Mg$_2$BeCd$_2$Te$_5$ (R3m, No. 160), (11$\bar{2}$0)-oriented surface, 4.5 Å slab; r²SCAN+rVV10; calculated minimum vertical band gap: 2.875 eV
CdZn2SSe2 (Cm); HSE06@PBE; calculated minimum vertical band gap: 1.854 eV
InGa4P5 (R3m), (11-20) surface, 5.9 Å film; DFT-LDA; calculated minimum vertical band gap: 0.544 eV
ilmenite-type LiTaO3 (R-3), (11-20) surface, 10.5 Å film; GGA-PBE; calculated minimum vertical band gap: 4.160 eV; vs measured: bulk LiTaO3 (R3c): smallest direct gap = 4.9 eV (298 K)
InP, thin (110)-oriented layer, approx. thickness 8 Å, N instead of the outermost P; PW91; calculated minimum vertical band gap: 0.352 eV
rutile GeO2 (P42/mnm), (101) surface, 9.7 Å film; TPSS; calculated minimum vertical band gap: 1.843 eV; vs measured: bulk GeO2 (rutile, P42/mnm): band gap = 4.6 eV (single crystal, spectroscopic ellipsometry)
LaYGeI2 (R3m), sheet, 2 layers; GGA-PBE (remark: doubtful: the gap is so narrow that the bands may be crossed or inverted); calculated minimum vertical band gap: 0.263 eV
Ta$_2$O$_5$, thin (010)-oriented layer, thickness t ≈ 13 Å; HSE03; calculated minimum vertical band gap: 3.054 eV
GaSb, thin (110)-oriented layer, approx. thickness 9 Å, As instead of the outermost Sb; GGA-PBEsol; calculated minimum vertical band gap: 0.668 eV
rock salt CsI; HSE; calculated minimum vertical band gap: 5.024 eV; vs measured: CsI (B2 (CsCl type), Pm-3m): band gap = 6.4 eV (at zero pressure)
Li$_4$AlTaO$_6$ (Amm2, No. 38), (010)-oriented surface, 10.3 Å slab; vdW-DF-C09; calculated minimum vertical band gap: 3.409 eV
trigonal Te, (0001)-oriented surface, 11.9 Å slab; GGA-PBEsol (remark: doubtful); calculated minimum vertical band gap: 0.688 eV; vs measured: bulk Te (P3121): band gap = 0.33 eV (298 K)
alpha-TiNBr (Pmmn, No. 59), 2D sheet, layer count 2; vdW-DF-C09; calculated minimum vertical band gap: 0.555 eV
monoclinic HfO$_2$ (P2$_1$/c, No. 14), (010)-oriented surface, 7.8 Å slab; GGA-PBEsol; calculated minimum vertical band gap: 1.939 eV; vs measured: bulk HfO2 (monoclinic, P21/c): smallest direct gap = 5.61 eV (powder, 300 K, diffuse reflectance)
ZnGeN$_2$ (R3m, No. 160), (11$\bar{2}$0)-oriented surface, 6.4 Å slab; GGA-PBE; calculated minimum vertical band gap: 0.743 eV; vs measured: bulk ZnGeN2 (beta-NaFeO2-type orthorhombic, Pna21): band gap = 3.4 eV (powder, UV-vis diffuse reflectance)
YTaO$_4$ (P2$_1$, No. 4), (100)-oriented surface, 10.2 Å slab; HSE06@PBE; calculated minimum vertical band gap: 4.814 eV; vs measured: bulk YTaO4 (C2/c): band gap = 5.0 eV (transmittance)